First-principles data

Q: What does DFT-PBE give for SnGe (space group P63mc)?
A: The V/N is 29.9 Å3/atom.

Q: What does DFT-PBEsol give for Ag2CuSn (space group P3m1)?
A: The V/N is 17.5 Å3/atom.

Task: estimate the MACE-MPA-0 (machine-learned potential) result for orthorhombic AlNa3CSe (space group Ima2, No. 46) (-2% (001) biaxial strain).
Answer: elastic strain energy 3.133 meV atom⁻¹ and avg. in-plane stress (+ = tension) -1.272 GPa

Q: What does revTPSS give for monoclinic ordered Na0.25Li1.75O (space group Cm, No. 8) (+0.5% (010) biaxial strain) (remark: doubtful)?
A: The harmonic mean of the directional hole effective masses is 2.362 m₀.

Task: estimate the GFN1-xTB (tight binding) result for orthorhombic ordered Sn0.375Ge0.375Si0.25 (space group Pmm2, No. 25) (uniaxial strain ∥ [010]: -1%).
Answer: elastic strain energy 0.619 meV atom⁻¹ and uniaxial stress (+ tensile, − compressive) -0.638 GPa

Task: estimate the PW91 result for Ti (space group Fm-3m).
Answer: DOS within ~0.2 eV of EF 1.731 states/eV per atom, avg. Fermi velocity vF 3.388 10⁵ m/s, Hill shear modulus 34.55 GPa, E_Hill 93.77 GPa, single-crystal elastic constant C11 129.9 GPa and single-crystal elastic constant C12 98.90 GPa
In the lab, Ti (P63/mmc) shows a shear modulus of 44 GPa. In the lab, Ti (α (hcp), P63/mmc) shows a Young's modulus of 107 GPa (298 K).

Q: What does DFT-PBE give for Cu2InGaO4 (space group P-3m1) (+2.4% biaxial strain in the (0001) plane) (remark: without LO-TO splitting)?
A: The maximum zone-center phonon frequency (no LO-TO splitting) is 683 cm⁻¹.

Task: estimate the PET-OMat-S (machine-learned potential) result for orthorhombic ordered PdGe0.25Si0.75 (space group Cmc21, No. 36).
Answer: minimum optical phonon frequency ω_min at the Γ point (imaginary modes negative) 68.62 cm⁻¹

Task: estimate the DFT-PBE result for monoclinic Ga3AlIn4N7P (space group Pm, No. 6) (+1.5% (001) biaxial strain).
Answer: lattice parameter a 8.253 angstrom, unit-cell edge length b 3.508 angstrom, c lattice constant 8.248 angstrom, ρ_calc 5.741 g/cm3, mean distance to the closest neighbouring atom 2.055 angstrom and shortest P nearest-neighbour distance 2.288 angstrom

Task: estimate the DFT-PBEsol result for BaSrHf2O6 (space group P4/mmm) (+3% biaxial strain in the (001) plane, other dimensions held).
Answer: elastic strain energy 30.59 meV atom⁻¹ and avg. in-plane stress (+ = tension) 11.10 GPa

Task: estimate the rSCAN result for cubic ZnKF3 (uniaxial strain ∥ [001]: -2.25%, transverse dimensions constant) (remark: doubtful).
Answer: harmonic mean of the directional hole effective masses 1.120 m₀

Q: What does DFT-PBEsol give for In2GaAlS6 (space group P-6m2) (at 0.5 GPa)?
A: The lattice parameter a is 3.940 angstrom, the c lattice constant is 15.27 angstrom, the ρ_calc is 4.196 g/cm3, the mean distance to the closest neighbouring atom is 2.424 angstrom, the shortest Ga nearest-neighbour distance is 2.275 angstrom and the maximum distance from Ga to its first-shell neighbors is 2.494 angstrom.

Task: estimate the DFT-r2SCAN result for orthorhombic ordered W0.5Mo0.5C (space group Pmm2, No. 25).
Answer: DOS within ~0.2 eV of EF 0.171 states/eV per atom and avg. Fermi velocity vF 5.252 10⁵ m/s

Q: What does rigid-ion Morse (force field) give for trigonal Zn5NiO6 (space group P3m1, No. 156) (-2% (0001) biaxial strain)?
A: The V/N is 11.5 Å3/atom.

Q: What does DFT-PBE give for InLiO (space group C2/m)?
A: The V/N is 16.9 Å3/atom.

Task: estimate the SevenNet-0 (machine-learned potential) result for tetragonal MnCdS2 (space group I-42d, No. 122).
Answer: V/N 23.9 Å3/atom

Task: estimate the PBE+D3(BJ) result for CuSe (space group P4/nmm) (+0.8% biaxial strain in the (001) plane).
Answer: strain perpendicular to the (001) plane -0.698 %

Q: What does DFT-PBE give for tetragonal ordered ScAl0.5Ga0.5P2 (space group P4/mmm, No. 123)?
A: The ρ_calc is 3.538 g/cm3, the mean distance to the closest neighbouring atom is 2.586 angstrom, the lattice parameter a is 3.672 angstrom, the c lattice constant is 10.81 angstrom and the P-site bond length averaged over the 6 nearest neighbours is 2.632 angstrom.

Task: estimate the rev-vdW-DF2 result for SnReS4 (space group P2/m) (at 2 GPa) (remark: doubtful: the average over energy may be far from the value at the Fermi level itself, and can even change the other way).
Answer: DOS within ~0.2 eV of EF 0.605 states/eV per atom

Q: What does DFT-r2SCAN give for CsCl-type AgY?
A: The bulk modulus K is 72 GPa.
In the lab, it shows a bulk modulus of 70.1 GPa (single crystal, from measured single-crystal elastic constants).

Task: estimate the DFT-PBE result for rhombohedral Zr2Hf2CN3 (space group R-3m, No. 166) (+3% (0001) biaxial strain).
Answer: DOS within ~0.2 eV of EF 0.327 states/eV per atom, elastic strain energy 31.03 meV atom⁻¹ and avg. in-plane stress (+ = tension) 13.29 GPa

Task: estimate the DFT-PBEsol result for a sheet of SnPtSe4 (+1.5% biaxial strain in its plane).
Answer: mean distance to the closest neighbouring atom 2.549 angstrom, thickness excluding van der Waals radii 2.950 angstrom, shortest Pt nearest-neighbour distance 2.515 angstrom and maximum distance from Pt to its first-shell neighbors 2.521 angstrom

Task: estimate the DFT-PBEsol result for 27R-SiC (uniaxial strain ∥ [11-20]: -0.8%).
Answer: mean strain normal to the load axis 0.121 %

Task: estimate the DFT-PBEsol result for monoclinic HfTiCN (space group Cm, No. 8) (uniaxial strain ∥ [010]: +0.75%).
Answer: maximum distance from Ti to its first-shell neighbors 2.245 angstrom and mean strain normal to the load axis -0.159 %

Task: estimate the DFT-PBEsol result for a 2D form of ordered GeS1.5Se0.5 (remark: doubtful: the gap is so narrow that the bands may be inverted).
Answer: harmonic mean of the directional hole effective masses 0.339 m₀

Task: estimate the DFT-PBEsol result for tetragonal CoRuSi4 (space group P4/mmm, No. 123).
Answer: minimum optical phonon frequency ω_min at the Γ point (imaginary modes negative) 144.1 cm⁻¹

Q: What does DFT-r2SCAN give for NiAs-type CrSb?
A: The net magnetic moment μ is 1.50 Bohr magnetons per atom.

Task: estimate the DFT-r2SCAN result for orthorhombic Mn4Sb2O9 (space group Pbam, No. 55).
Answer: largest single-site spin moment (m_max) 4.070 Bohr magnetons

Task: estimate the DFT-PBEsol result for orthorhombic NiCo2RuSi8 (space group Pmmm, No. 47) (+0.75% (001) biaxial strain) (remark: doubtful).
Answer: elastic strain energy 1.114 meV atom⁻¹

Q: What does DFT-r2SCAN give for naquite (FeSi) (uniaxial strain ∥ [001]: +2.4%) (remark: without LO-TO splitting)?
A: The maximum zone-center phonon frequency (no LO-TO splitting) is 485 cm⁻¹.
In experiments on unstrained FeSi (cubic, P213), the highest zone-centre phonon is 466 cm⁻¹ (single crystal, 20 K, infrared reflectivity with Kramers-Kronig analysis).

Q: What does PW91 give for Hf3ZrO8 (space group I-42m) (-3% uniaxial strain along [001])?
A: The electron band mass is 0.75 m₀.

Task: estimate the DFT-PBE result for orthorhombic PbAu2PAs (space group Amm2, No. 38) (using the Au2PbPSb cell parameters).
Answer: mean distance to the closest neighbouring atom 2.562 angstrom and As-site bond length averaged over the 4 nearest neighbours 2.510 angstrom